[HISS] CdCu₅As₂S₆Se₂ (Pm), widely separated impurity pair: near-Fermi-level density of states (DOS, window half-width ≈ 0.4 eV) = 0.184 states/eV per atom
[hybrid DFT (HSE06)] Y2C3N6 (C2/m): lattice constant a = 14.30 Å, lattice parameter b = 3.792 Å, cell length c = 5.202 Å
[DFT (PBEsol)] Sc3Rh2Ag (P4/mmm), (110) surface, 4.5 Å film: surface formation energy = 1.43 J m⁻²
[hybrid DFT (HSE06)] Ga₂PAs (Pmc2₁): theoretical E_g = 1.78 eV; vs expt.: Ga2PAs (alloy, F-43m): band gap = 2.0 eV (300 K)
[AM05] YSc₄InN₆ (Pm), oxygen on the nitrogen site (next to 1 In, 3 Sc and 2 Y), substituted fraction x = 1/12: theoretical maximum gap around the Fermi energy = 0.596 eV, theoretical highest occupied to lowest unoccupied eigenvalue gap = 0.000 eV
[DFT (r2SCAN)] Mg4VO5 (I4/m) (remark: not the ground state; doubtful): hole eff. mass (directional harmonic avg.) = 2.736 m_e
[HISS] PtNi₆Zn₂ (C2/m), (100) slab, film thickness 15.1 Å: theoretical E_g = 0.00 eV
[hybrid DFT (HSE06)] Ta5WRu4 (P4/mmm), (101) surface, 9.4 Å film: near-Fermi-level density of states (DOS, window half-width ≈ 0.2 eV) = 0.447 states/eV per atom
[DFT-LDA] Y₅S₆ (C2/m), neutral hydrogen interstitial, S-rich case, periodic cell with 33 atoms (remark: doubtful: it includes the strain energy of another functional's geometry): ΔE_f = 0.01 eV
[WC] InAlS₃ (R3c) (remark: doubtful: it includes the strain energy of another functional's geometry): formation energy from the elements = -0.83 eV/atom
[DFT (r2SCAN)] BaCrO₄ (Cmcm), (001) slab, film thickness 15.9 Å: valence band maximum below the vacuum level = 7.15 eV
[r2SCAN+D3(BJ)] ZrTi₂Nb₂N₅ (I4mm), (110) slab, film thickness 4.4 Å: near-Fermi-level density of states (DOS, window half-width ≈ 0.2 eV) = 0.583 states/eV per atom